Calculations on TaVN2 (space group P3m1) with PET-MAD-S 1.6 (machine-learned potential) yield a volume per atom of 11.7 Å³ per atom.
Calculations on Sc8InGaAl2N12 (space group P-1) (-3% equibiaxial strain in (001)) with DFT (PBE) yield a volume per atom of 10.5 Å³ per atom.
Calculations on LiPt (space group P2_13) with DFT (PBEsol) yield a volume per atom of 13.0 Å³ per atom. In experiments on LiPt (P-6m2), the volume is 13.62 Å³/atom (diffraction).
With DFT (r2SCAN), we obtain for ordered Ge0.625Sn0.375 (space group Pm) a volume per atom of 27.2 Å³ per atom.
Calculations on θ-TaN (space group P-6m2) (at 6 GPa) with PET-OMat-S (machine-learned potential) yield a volume per atom of 10.8 Å³ per atom. Experiment gives TaN (P-6m2) at ambient pressure a volume of 10.78 Å³/atom (diffraction).
Calculations on Fe3Co (space group R-3m) ([11-20] axis strained uniaxially by -0.5%) with PET-OMat-S (machine-learned potential) yield a volume per atom of 10.6 Å³ per atom.
With PET-OMAD-S (machine-learned potential), we obtain for CsCl-type cesium auride ([110] axis strained uniaxially by -1%) a volume per atom of 35.8 Å³ per atom. Experimentally, unstrained CsAu (Pm-3m) has a volume of 38.60 Å³/atom (293 K, diffraction).
Calculations on W2GeSiO8 (space group Pmmm) with PET-OMAD-S (machine-learned potential) yield a volume per atom of 10.1 Å³ per atom.
Calculations on La3Si2 (space group P4/mbm) (-0.8% equibiaxial strain in (001)) with DFT-LDA yield a volume per atom of 25.9 Å³ per atom.
Calculations on CoNi2WO6 (space group R3) with PET-OMat-S (machine-learned potential) yield a volume per atom of 10.8 Å³ per atom.
Calculations on TiCo2PtSi4 (space group Pm) ([100] axis strained uniaxially by -3%) with PET-OMat-S (machine-learned potential) yield a volume per atom of 13.6 Å³ per atom.
With SevenNet-0 (machine-learned potential), we obtain for Cd4SeTe3 (space group Cm) a volume per atom of 34.8 Å³ per atom.
Calculations on SnSeS (space group P1) (-0.5% equibiaxial strain in (001)) with DFT-LDA yield a volume per atom of 23.0 Å³ per atom.
Calculations on ordered W0.75Mo0.25S2 (space group Pmm2) with GFN1-xTB (tight binding) yield a volume per atom of 17.2 Å³ per atom.
With DFT (PBEsol), we obtain for zincblende mercury selenide (space group F-43m) (+1.2% equibiaxial strain in (001)) a volume per atom of 29.2 Å³ per atom. In the lab, unstrained HgSe (F-43m) shows a volume of 27.98 Å³/atom (diffraction).
Calculations on Hf3ZrCN3 (space group Pmm2) (-1% equibiaxial strain in (001)) with PET-MAD-S 1.6 (machine-learned potential) yield a volume per atom of 11.8 Å³ per atom.
With DFT-LDA, we obtain for h-BN (space group P63/mmc) (+2.4% uniaxial strain along [11-20]) a volume per atom of 8.8 Å³ per atom. Measurements on unstrained BN (P63/mmc) find a volume of 9.04 Å³/atom (diffraction).
Calculations on AuIn2 (space group P-3m1) with PET-OMat-S (machine-learned potential) (remark: doubtful: it relaxed to a cell whose proportions differ from the given one's by over 8%) yield a volume per atom of 25.1 Å³ per atom. In experiments on AuIn2 (Fm-3m), the volume is 22.91 Å³/atom (diffraction).
With PET-OMat-S (machine-learned potential), we obtain for Mn4Pd2AlBi (space group Cm) (remark: not the ground state) a volume per atom of 16.3 Å³ per atom.
Calculations on β-tin Ge (space group I41/amd) with revTPSS yield a volume per atom of 17.7 Å³ per atom. In the lab, Ge (Fd-3m) shows a volume of 22.64 Å³/atom (298 K, diffraction).
With SevenNet-0 (machine-learned potential), we obtain for Pb2F3Cl (space group R3m) a volume per atom of 21.7 Å³ per atom.
Calculations on Co3NiFe4 (space group Im-3m) with EAM (force field) yield a volume per atom of 11.4 Å³ per atom.
Calculations on Ga2NP (space group Cm) ([100] axis strained uniaxially by +2%) with PET-OMat-S (machine-learned potential) yield a volume per atom of 16.1 Å³ per atom.
Calculations on CoAg2Al2 (space group R-3m) (spins antiparallel between neighbouring (0001) planes) with DFT (PBE) yield a volume per atom of 15.2 Å³ per atom.